DFT results

According to optB88-vdW, a Zr-for-Hf substitution (site 2 of 4) in Hf4S3Se4Te in P3m1 (doped with 6.25% zirconium) (remark: doubtful: the k-mesh, or the interpolation on it, may be too coarse) has an electronic density of states near the Fermi level (within about 0.4 eV) of 0.169 states/eV per atom.
At the HSE06 hybrid DFT level, YSc3Cu4 in P4/mmm shows an electronic density of states near the Fermi level (within about 0.4 eV) of 0.562 states/eV per atom.
At the r2SCAN meta-GGA level, a Fe-for-Mn substitution in MnCo2 in Fd-3m (substitution level 1/8) shows an electronic density of states near the Fermi level (within about 0.4 eV) of 0.762 states/eV per atom, a near-EF spin polarization of -64.59 %, a cell spin magnetic moment of 57.1 Bohr magnetons and a maximum site-projected spin moment of 3.702 Bohr magnetons.
At the HSE06 hybrid DFT level, Zn substituting for Ga in CaRh3Ga2 in P6/mmm (1 in 12) shows an electronic density of states near the Fermi level (within about 0.4 eV) of 0.390 states/eV per atom.
At the HSE06 hybrid DFT level, a neutral Ga monovacancy in BaGa2Si2 in Cmcm (periodic cell with 30 atoms) shows an electronic density of states near the Fermi level (within about 0.4 eV) of 0.202 states/eV per atom.
According to HSE06 hybrid DFT, Ge substituting for Sn in ZrAgZnSn in Pmmm (1 in 8) has an electronic density of states near the Fermi level (within about 0.4 eV) of 0.288 states/eV per atom.
According to HSE03, a Zr-for-La substitution (18-fold site) in LaCo4B in P6/mmm (substitution level 1/6) has an electronic density of states near the Fermi level (within about 0.4 eV) of 0.443 states/eV per atom, a near-EF spin polarization of -23.56 %, a cell spin magnetic moment of 30.7 Bohr magnetons and a maximum site-projected spin moment of 1.957 Bohr magnetons.
At the r2SCAN meta-GGA level, Ca2S in R-3m shows an electronic density of states near the Fermi level (within about 0.4 eV) of 0.402 states/eV per atom.
According to r2SCAN meta-GGA, a neutral Zn-on-Sn antisite in PtCuZn3Sn2 in P63/mmc (42-atom cell) has an electronic density of states near the Fermi level (within about 0.4 eV) of 0.243 states/eV per atom.
At the rVV10 level, a Mo-for-W substitution in Ti2WC2 in R3m (doped with 25% molybdenum) shows an electronic density of states near the Fermi level (within about 0.4 eV) of 0.391 states/eV per atom.
According to SG4, a Pb-for-Sn substitution in Sr5Pd2Sn in Fmmm (substitution level 1/4) has an electronic density of states near the Fermi level (within about 0.4 eV) of 0.562 states/eV per atom.
Experimentally, YbMn2Ge2 (I4/mmm) has an ordered moment of 3.03 μB (for Mn, at 10 K, by neutron diffraction, on a powder). According to PBEsol+SOC, YbMn2Ge2 in I4/mmm (remark: 4f moments left out) has an electronic density of states near the Fermi level (within about 0.4 eV) of 0.619 states/eV per atom, a maximum site-projected spin moment of 2.099 Bohr magnetons and a highest atom-resolved orbital moment mL in absolute value of 0.022 Bohr magnetons.
At the r2SCAN meta-GGA level, a neutral Sc vacancy (3-fold site) in Sc3GeN2 in P63/mmc (36-atom cell) shows an electronic density of states near the Fermi level (within about 0.4 eV) of 0.202 states/eV per atom.
According to HSE06 hybrid DFT, Zr3Nb2MoN6 in P-6m2 has an electronic density of states near the Fermi level (within about 0.4 eV) of 0.328 states/eV per atom, a Hill shear modulus of 170.9 GPa, a Hill Young's modulus EH of 432.1 GPa, an elastic stiffness coefficient c11 of 552.9 GPa, an elastic stiffness coefficient c12 of 200.8 GPa and an elastic stiffness coefficient c13 of 164.5 GPa.
At the DFT-LDA level, TiCo2Al5 in I4/mmm shows an electronic density of states near the Fermi level (within about 0.4 eV) of 0.511 states/eV per atom.
At the GGA-PBEsol level, Mg6YTi in P4/mmm (remark: doubtful) shows an electronic density of states near the Fermi level (within about 0.4 eV) of 0.835 states/eV per atom.
At the GGA-PBEsol level, Fe2CoGaC in P2/m shows an electronic density of states near the Fermi level (within about 0.4 eV) of 0.935 states/eV per atom, a near-EF spin polarization of -32.84 % and a maximum site-projected spin moment of 0.929 Bohr magnetons.
At the GGA-PBEsol level, Pb substituting for Ge in LaIr2GeP in Cmme (1 in 6) shows an electronic density of states near the Fermi level (within about 0.4 eV) of 0.531 states/eV per atom.
According to GGA-PBEsol, a Pt-for-Rh substitution in ScMnRh2 in P4/mmm (substitution level 1/16) has an electronic density of states near the Fermi level (within about 0.4 eV) of 0.483 states/eV per atom, a near-EF spin polarization of 42.12 %, a cell spin magnetic moment of 34.84 Bohr magnetons and a maximum site-projected spin moment of 3.708 Bohr magnetons.
At the SG4 level, a neutral Ti monovacancy (site 2 of 2) in Ti6C2NO3 in C2/m (periodic cell with 36 atoms) shows an electronic density of states near the Fermi level (within about 0.4 eV) of 0.393 states/eV per atom.
At the r2SCAN meta-GGA level, a neutral Ge antisite on the Ga site in PtGaGe in F-43m (periodic cell with 24 atoms) shows an electronic density of states near the Fermi level (within about 0.4 eV) of 0.279 states/eV per atom.
At the rev-vdW-DF2 level, a Sb-for-S substitution (5-fold site) in NpS2 in P4/nmm (doped with 6.25% antimony) shows an electronic density of states near the Fermi level (within about 0.4 eV) of 1.926 states/eV per atom, a near-EF spin polarization of 81.45 %, a cell spin magnetic moment of 26.63 Bohr magnetons and a maximum site-projected spin moment of 3.501 Bohr magnetons.
According to GGA-PBEsol, CaAgGa4 in C2/m has an electronic density of states near the Fermi level (within about 0.4 eV) of 0.371 states/eV per atom, a Hill shear modulus of 15.80 GPa, a Hill Young's modulus EH of 43.71 GPa, a Voigt-Reuss-Hill Poisson ratio ν_VRH of 0.384, a longitudinal wave speed cL in a polycrystal of 3.692 km/s and a speed of sound (shear waves, polycrystal) of 1.605 km/s.
At the OFR2 level, Ga substituting for Sn in SrMg2SnSi in I4mm (1 in 5) shows an electronic density of states near the Fermi level (within about 0.4 eV) of 0.324 states/eV per atom.
According to GGA-PBEsol, a (100)-oriented surface of SrZn3 in C2/m (d_slab = 10.6 Å) has an electronic density of states near the Fermi level (within about 0.4 eV) of 0.519 states/eV per atom.
According to GGA-PBEsol, a Mn-for-Sn substitution (site 2 of 2) in FeSn2 in Fmmm (substitution level 1/24) has an electronic density of states near the Fermi level (within about 0.4 eV) of 0.574 states/eV per atom, a near-EF spin polarization of 1.17 %, a cell spin magnetic moment of 4.296 Bohr magnetons and a maximum site-projected spin moment of 3.813 Bohr magnetons.
According to optB86b-vdW, Co2VSi2 in I4/mmm has an electronic density of states near the Fermi level (within about 0.4 eV) of 0.854 states/eV per atom.
At the r2SCAN+D3(BJ)-ATM level, a Se-for-N substitution in Ti2N in P-3m1 (substitution level 1/9) shows an electronic density of states near the Fermi level (within about 0.4 eV) of 0.682 states/eV per atom.
According to HSE06 hybrid DFT, LaScHfPt2 in I-4m2 has an electronic density of states near the Fermi level (within about 0.4 eV) of 0.711 states/eV per atom, a Hill shear modulus of 27.66 GPa, a Hill Young's modulus EH of 76.73 GPa, an elastic stiffness coefficient c11 of 179.3 GPa, an elastic stiffness coefficient c12 of 71.70 GPa and an elastic stiffness coefficient c13 of 90.76 GPa.
According to BEEF-vdW, a neutral La antisite on the Al site (4-fold site) in LaPd2Al2 in P4/nmm (periodic cell with 30 atoms) has an electronic density of states near the Fermi level (within about 0.4 eV) of 0.714 states/eV per atom.
At the r2SCAN+rVV10 level, Zr3CoPtNiAl3 in P3 shows an electronic density of states near the Fermi level (within about 0.4 eV) of 0.429 states/eV per atom.
According to vdW-DF3-opt2, La2Ni9Si in Cmmm has an electronic density of states near the Fermi level (within about 0.4 eV) of 0.928 states/eV per atom.